First-principles data

orthorhombic GaBAsSb [Pmm2]
functional: GGA-PBEsol
atomic volume: 20 Å³ per atom

Ge2ZrSnO6 [I4mm], at 6 GPa
functional: PW91+U
atomic volume: 13 Å³ per atom

monoclinic tantalum niobium vanadium oxide TaNb₂VO₁₀ [Pm]
functional: GGA-PBEsol
atomic volume: 13 Å³ per atom

In8P7As [Fmm2], +2% biaxial strain in the (001) plane
functional: GGA-PBEsol
atomic volume: 26 Å³ per atom

A15 Ti₃Pt, uniaxial strain ε = +1.5% along [111]
functional: GGA-PBE
atomic volume: 16 Å³ per atom
experimental value: unstrained Ti3Pt (Pm-3n): volume = 15.91 Å³/atom (diffraction)

monoclinic ordered Si₀.₅Ge₀.₅ [Cm], uniaxial strain ε = +1.5% along [100]
functional: GFN1-xTB (tight binding)
atomic volume: 25 Å³ per atom

rhombohedral ordered Zr₀.₅Ti₀.₅NbN₂ [R3m]
functional: GGA-PBEsol
atomic volume: 11 Å³ per atom

zinc-blende AlP [F-43m]
functional: rSCAN
atomic volume: 20 Å³ per atom

monoclinic indium gallium aluminum phosphide In₃Ga₂AlP₆ [Cm]
functional: LDA
atomic volume: 22 Å³ per atom

cubic vanadium manganese nickel germanide VMnNiGe [F-43m], under 16 GPa
functional: GGA-PBE
atomic volume: 11 Å³ per atom

tetragonal ordered PtGe₀.₅Si₀.₅ [P4/mmm]
functional: LDA
atomic volume: 15 Å³ per atom

rhombohedral Pt-Ni-Al compound Pt₃NiAl₄ [R3], uniaxial strain ε = +1% along [1-100]
functional: GGA-PBEsol
atomic volume: 14 Å³ per atom

Li2Ga2Se3Te [P3m1]
functional: LDA
atomic volume: 22 Å³ per atom

rhombohedral ZrTaCN [R3m]
functional: GGA-PBE
atomic volume: 12 Å³ per atom

cubic ordered Zn₀.₇₅Cd₀.₂₅F₂ [Pm-3m]
functional: GGA-PBE
atomic volume: 12 Å³ per atom

monoclinic ordered Ge₁.₅Si₁.₅N₄ [Pm]
functional: GGA-PBE
atomic volume: 12 Å³ per atom

tetragonal ordered CdS₀.₄Se₀.₄Te₀.₂ [I-4m2], +1.5% (100) biaxial strain
functional: GGA-PBEsol
atomic volume: 28 Å³ per atom

ZrSnS4 [P2/m]
functional: PBE+D3(BJ)
atomic volume: 22 Å³ per atom

orthorhombic W-Mo compound WMo₂ [Fmmm], uniaxial strain ε = +1% along [001]
functional: PET-OMat-S (machine-learned potential)
atomic volume: 16 Å³ per atom

hcp rhenium [P6₃/mmc]
functional: GGA-PBEsol
atomic volume: 15 Å³ per atom
experimental value: volume = 14.71 Å³/atom (diffraction)

monoclinic Mo₃ReS₅Se₃ [Pm], -1.5% (001) biaxial strain
functional: GFN1-xTB (tight binding)
remark: doubtful: it relaxed to a cell whose proportions differ from the given one's by over 8%
atomic volume: 18 Å³ per atom

tetragonal Mg₃Cu₂O₄Cl₂ [I4/mmm], under 12 GPa
functional: r²SCAN
atomic volume: 11 Å³ per atom

trigonal indium aluminum nitride InAl₂N₃ [P3m1], uniaxial strain ε = +2% along [11-20]
functional: PET-OMat-S (machine-learned potential)
atomic volume: 12 Å³ per atom

orthorhombic tantalum tungsten chromium phosphide TaWCr₂P₄ [Amm2], under 6 GPa
functional: GGA-PBEsol
atomic volume: 13 Å³ per atom